Within PBEsol, the neutral $\mathrm{v_{Pd}}$ defect in orthorhombic PtPd$_{2}$Ni$_{3}$Si$_{3}$ (space group Amm2, No. 38) (36-atom simulation cell) is found to have a mean outward displacement of first-shell atoms from the defect site of -0.025 Å and a largest displacement of a host atom of 0.140 Å.
orthorhombic GeSiO$_{4}$ (1 1 0) (space group C222$_{1}$, No. 20) (10.0 Å slab) was studied in PBE0@PBE, where its calculated E$_{g}$^dir equals 6.607 eV.
cubic Cr$_{6}$Cu$_{2}$CN (space group Fm$\bar{3}$m, No. 225) was studied in PBEsol, where its θ$_{D}$ from elastic constants equals 566.1 K.
Within MACE-MPA-0+D3(BJ) (machine-learned potential), InGaAl2Sb4 (space group #115) is found to have an elastic modulus C$_{44}$ of 31.81 GPa.
Within PBE, monoclinic HfTiS$_{4}$ (0 1 0) (space group Pc, No. 7) (6.0 Å slab) is found to have a workfunction of 5.6 eV.
Within PBE, rhombohedral Cd$_{5}$S$_{4}$Se (space group R3m, No. 160) is found to have a mean atomic volume of 27 Å³/atom.
Within PET-MAD-S 1.6 (machine-learned potential), trigonal ZrTa$_{5}$C$_{6}$ (space group P$\bar{3}$m1, No. 164) is found to have a G$_{VRH}$ of 146.4 GPa, an E$_{VRH}$ of 367.6 GPa, an elastic modulus C$_{11}$ of 440.4 GPa, an elastic modulus C$_{12}$ of 137.9 GPa, an elastic modulus C$_{13}$ of 181.7 GPa and an elastic modulus C$_{33}$ of 369.3 GPa.
Within PBEsol, the $\mathrm{Bi_{Sn}}$ defect in antiperovskite Sr$_{3}$SnO (space group Pm$\bar{3}$m, No. 221) (1 of 7 replaced) is found to have an a of 5.093 Å, an average distance from the dopant site to its 12 nearest neighbors of 3.639 Å and a relative change in volume per atom of 0.068 %.
Within PBE, baddeleyite-type hafnium oxide (0 0 1) (7.9 Å slab) is found to have an ionization potential (IP) of 7.2 eV.
Within r2SCAN, Nb$_{2}$CSn MAX phase (space group P6$_{3}$/mmc, No. 194) is found to have an a of 3.270 Å and a c lattice constant of 13.75 Å. Experimentally, Nb2CSn (P63/mmc) has a = 3.238 Å (powder, X-ray diffraction).
Within HSEsol, triclinic Sn$_{3}$PtS$_{8}$ (space group P$\bar{1}$, No. 2) is found to have a calculated largest gap near E$_{F}$ of 1.620 eV and a calculated energy separation between the highest filled and lowest empty states of 1.620 eV.
Within PBE0@PBE, the (100) surface of GeSiN2O (space group P21) (4.8 Å film) is found to have a calculated band gap E$_{g}$ of 4.8 eV.
The neutral $\mathrm{In_{P}}$ defect (next to 3 Al and 1 In) in trigonal InAl$_{2}$P$_{3}$ (space group P3m1, No. 156) (24-atom simulation cell, with respect to the elemental phases) was studied in PBEsol+D3(BJ) (remark: doubtful: it includes the strain energy of another functional's geometry), where its formation energy E$_{f}$ equals 3.0 eV.
Within PBEsol, the (010) surface of WMoSi4 (space group Cmmm) (11.7 Å film) is found to have an E$_{surf}$ of 2.7 J m-2.
orthorhombic Sc$_{2}$AlN$_{3}$ (space group Cmcm, No. 63) was studied in LAK, where its calculated E$_{g}$^dir equals 1.217 eV.
The neutral $\mathrm{v_{O}}$ defect (3-fold site) in orthorhombic Hf$_{2}$ZrSnO$_{8}$ (space group Fmm2, No. 42) (24-atom simulation cell) was studied in PBE0@PBE (remark: doubtful: a label or description may not fit the structure that was computed), where its calculated largest gap near E$_{F}$ equals 4.616 eV and its calculated energy separation between the highest filled and lowest empty states equals 4.616 eV.
Within r2SCAN, zinc-blende tantalum carbide (1 1 0) (5.1 Å slab) is found to have an E$_{surf}$ of 2.4 J m-2. Measurements on TaC (phase not stated) find a mean surface energy of 1.29 J/m² (1373 K).
Sb substituting for S in GeS (space group R3m) (under -3% of biaxial strain in the (0001) plane, 6.25% Sb) was studied in PBE, where its a equals 3.684 Å, its average distance from the dopant site to its 3 nearest neighbors equals 2.731 Å and its relative change in volume per atom equals 7.171 %.
Within PBEsol, trigonal Ge$_{5}$Sn (space group P3m1, No. 156) is found to have an a of 4.121 Å and a c lattice constant of 10.12 Å.
Within MACE-MPA-0 (machine-learned potential), CuAu-ordered AlGaAs$_{2}$ is found to have a mean atomic volume of 24 Å³/atom.
Within PBEsol, the (11-20) surface of CrZnTe2 (space group R-3m) (5.9 Å film) (remark: not the ground state) is found to have a workfunction of 4.4 eV.
The (311) surface of Ag (space group Fm-3m) (12.5 Å film) was studied in PBE, where its near-Fermi-level density of states (DOS, window half-width ≈ 0.2 eV) equals 0.263 states/eV per atom.
Within PBE, monoclinic TiWAl$_{6}$ (0 1 0) (space group C2/m, No. 12) (3.8 Å slab) is found to have a workfunction of 4.3 eV.
Within r2SCAN+D3(BJ), rhombohedral In$_{2}$SeS (space group R3m, No. 160) is found to have an a of 3.948 Å, a c lattice constant of 49.65 Å, a calculated density of 5.064 g/cm3, a mean nearest-neighbour (NN) spacing of 2.583 Å and a mean interlayer distance of 8.274 Å.
rutile vanadium dioxide (0 0 1) (7.1 Å slab) was studied in PBE, where its workfunction equals 4.9 eV. As measured, VO2 (P21/c) has a work function of 4.81 eV.
trigonal Sr$_{2}$CaF$_{6}$ (space group P$\bar{3}$m1, No. 164) was studied in PET-MAD-S 1.6+D3(BJ) (machine-learned potential), where its mean atomic volume equals 15 Å³/atom.
ilmenite nickel titanate (0001) (9.2 Å slab) was studied in HSE03, where its net magnetic moment μ equals 0.4 Bohr magnetons per atom.
Within PBE, orthorhombic Al$_{3}$P$_{2}$As (space group Imm2, No. 44) is found to have a m$_{h}$* (harmonic average over directions) of 0.308 m_e, a G$_{VRH}$ of 44.35 GPa and an E$_{VRH}$ of 111.7 GPa.
Within HSE06@PBE, an isolated sheet of monoclinic PdPtCl$_{4}$ (space group Pc, No. 7) (2L) is found to have an ionization potential (IP) of 7.4 eV.
monoclinic HfTa$_{2}$NbC$_{4}$ (0 1 0) (space group C2/m, No. 12) (4.8 Å slab) was studied in PBEsol, where its workfunction equals 4.0 eV.
monoclinic Al$_{2}$PAs (0 1 0) (space group Cm, No. 8) (6.0 Å slab) was studied in PBE0@PBE, where its calculated band gap E$_{g}$ equals 1.7 eV.
The (10-11) surface of akimotoite (MgSiO3) (space group R-3) (7.9 Å film) was studied in SevenNet-0 (machine-learned potential), where its E$_{surf}$ equals 1.6 J m-2.